Simulation summary

PBEsol gives Zr2N2Te (Immm) (+1% biaxial strain in the (001) plane) a median energy of the optical transitions of 3.620 eV, an energy relative to the unstrained cell of 2.730 meV/atom and a mean in-plane stress, positive in tension of 2.348 GPa.
PBEsol predicts that HfO3 (R-3m) has a volume of 16.7 Å³/atom.
rev-vdW-DF2 predicts that ReS8Ta3 (P-6m2) (+3% (0001) biaxial strain) has a volume of 20.0 Å³/atom.
TM predicts that Co4PdCu (P-6) (+1.6% uniaxial strain along [11-20], other dimensions held) has a density of states within about 0.2 eV of the Fermi level of 0.855 states/eV per atom, a spin polarisation near the Fermi level of -66.83 % and a largest spin moment on one atom of 1.834 μB.
HSE06+D3 gives trigonal selenium a calculated smallest direct gap of 2.430 eV, a hole mass (harmonic mean over directions) of 0.527 m_e and a median energy of the optical transitions of 4.977 eV. As measured, Se (P3121) has a smallest direct gap of 1.95 eV (at an unstated temperature) and a hole mass of 1.4 m_e (trigonal, density-of-states).
PBEsol predicts that CdCu2Sc3 (P4/mmm) (remark: without LO-TO splitting) has a highest zone-center phonon frequency of 235 cm-1.
r2SCAN+D3(BJ) gives C2H5N7O4 (P21/c) (pressure: 1.5 GPa) a calculated smallest direct gap of 2.480 eV.
r2SCAN+rVV10 gives CuNiRu4 (P3m1) a formation energy of 0.17 eV/atom.
HSE06 predicts that MgPbSe3Sn (I4mm) has a calculated smallest direct gap of 0.840 eV and a hole mass (harmonic mean over directions) of 0.207 m_e.
PET-OMat-S (machine-learned potential) gives Cd2PTi6 (P-62m) a bulk modulus of 101 GPa.
DD-PBE0 gives BeCaO2 (I-42d) (+0.5% (001) biaxial strain) a calculated smallest direct gap of 7.569 eV and a median energy of the optical transitions of 12.66 eV.
r2SCAN gives Au4Mg3Mn (I4/mmm) a density of states within about 0.2 eV of the Fermi level of 0.289 states/eV per atom, a spin polarisation near the Fermi level of -3.10 % and a largest spin moment on one atom of 4.194 μB.
r2SCAN predicts that Cu2MnZn (P4/mmm) (-0.5% (001) biaxial strain) has a density of states within about 0.4 eV of the Fermi level of 0.440 states/eV per atom and a largest spin moment on one atom of 3.719 μB.
LDA gives TaRh (Pm-3m) (on the lattice of ScRh) a density of states within about 0.2 eV of the Fermi level of 1.405 states/eV per atom and a mean Fermi velocity of 4.427 10⁵ m/s.
HSE06 predicts that Ta5VCoSb (Pmm2) (remark: doubtful) has a formation energy of -0.07 eV/atom.
r2SCAN predicts that Co2IrNi2 (C2/m) has a formation energy of 0.02 eV/atom.